Simulation summary

Calculations on YC (P-6m2) with r2SCAN yield a density of 5.022 g/cm³, a mean distance to the nearest neighbour of 2.555 Å, a lattice constant a of 3.601 Å, a lattice constant c of 2.971 Å and a shortest distance from Y to another atom of 2.555 Å.

With SevenNet-l3i5 (machine-learned potential), we obtain for UIr6Ge6 (P6/mmm) (remark: not the ground state; without LO-TO splitting) a top optical phonon of 294 cm-1.

With PBEsol, we obtain for GaAl4AsSb4 (Imm2) (1 GPa) a hole mass (harmonic mean over directions) of 0.157 m_e.

Calculations on alpha-manganese sesquioxide (Ia-3) with r2SCAN yield a volume of 10.4 Å³/atom. As measured, it has a volume of 10.45 Å³/atom (diffraction).

With r2SCAN, we obtain for Rb2NaCoH6 (P-3m1) (+1.2% shear strain between [0001] and [1-100]) an onset of strong absorption (10 per μm) of 4.309 eV, a reflectance at 589 nm of 8.333 %, a refractive index at 589 nm of 1.812, an extinction coefficient at 589 nm of 0.000, a refractive index at 193 nm of 1.228 and an extinction coefficient at 193 nm of 0.605.

With PET-MAD-S 1.6+D3(BJ) (machine-learned potential), we obtain for phosphonium bromide (P4/nmm) a volume of 13.0 Å³/atom.

With PBEsol, we obtain for potassium hexachloroplatinate(IV) (P4/mnc) a calculated smallest direct gap of 1.743 eV.

Calculations on CH3F (P21/c) (at 2 GPa) with evGW0@r2SCAN (remark: doubtful: the cells may differ in a second way, such as a distortion that only some of them made, so their differences needn't come from the stated change) yield a calculated band gap of 11.82 eV.

With PBEsol, we obtain for alpha-Ga2O3 (R-3c) (-2.4% biaxial strain in the (10-10) plane) a volume of 9.5 Å³/atom. In the lab, unstrained Ga2O3 (C2/m) shows a volume of 10.44 Å³/atom (273 K, diffraction).

With PET-MAD-S 1.6 (machine-learned potential), we obtain for silver bismuth selenide (R3m) an energy of formation of -0.17 eV/atom. Experimentally, AgBiSe2 (P-3m1) has a formation enthalpy of -94.1 kJ/mol (298 K, EMF).

Calculations on Ge3Se2Te (P3m1) with MVS yield a mean electron mass of 0.17 m_e.

Calculations on Zr2IrNi (Amm2) (at the lattice parameters of Zr2CoNi) with r2SCAN yield a mean distance to the nearest neighbour of 2.641 Å and a mean distance from the Ir site to its 9 nearest neighbours of 2.691 Å.

Calculations on CrNi8 (I4/mmm) with r2SCAN yield a volume of 10.8 Å³/atom.

Calculations on CoPtNi2 (I-4m2) with EAM (force field) (remark: without LO-TO splitting) yield a top optical phonon of 283 cm-1.

With HSE06, we obtain for YRu2GeP (I4mm) a lowest optical phonon at the zone centre (negative if imaginary) of 136.0 cm⁻¹.

Calculations on CuGa4MnSe8 (R3m) with PET-OMat-S (machine-learned potential) yield a shear modulus (Hill average) of 20.74 GPa, a Young's modulus (Hill average) of 55.96 GPa, an elastic constant C11 of 97.78 GPa, an elastic constant C12 of 44.85 GPa, an elastic constant C13 of 40.37 GPa and an elastic constant C33 of 110.7 GPa.

Calculations on YScGa2N4 (I-4m2) with PET-MAD-S 1.6 (machine-learned potential) (remark: without LO-TO splitting) yield a top optical phonon of 665 cm-1.

Calculations on LuMn2B6 (Immm) with PBEsol yield a volume of 8.6 Å³/atom.

With rVV10, we obtain for C18H12N2O2 (C2) (at 6 GPa) a volume of 7.9 Å³/atom.

With r2SCAN, we obtain for MnRhNiAl (Pmmm) (on the lattice of MnRhNiGa) a density of states within about 0.2 eV of the Fermi level of 0.320 states/eV per atom, a mean Fermi velocity of 5.063 10⁵ m/s, a spin polarisation near the Fermi level of 9.12 %, a largest spin moment on one atom of 3.862 μB and an orbital moment of the most magnetic element of 0.009 μB.

Calculations on V4Cr (R-3m) (uniaxially strained by -1% along [0001]) with BEEF-vdW yield a volume of 13.0 Å³/atom.

Calculations on FeNiB2 (Imma) with LDA yield a net moment of 0.17 μB/atom.

Calculations on TiW2TaC4 (P2/m) with rSCAN (remark: doubtful: it includes the strain energy of another functional's geometry) yield an energy of formation of -0.42 eV/atom.

Calculations on Li2RaPbSe4 (I-42m) with sX-LDA yield a volume of 27.0 Å³/atom.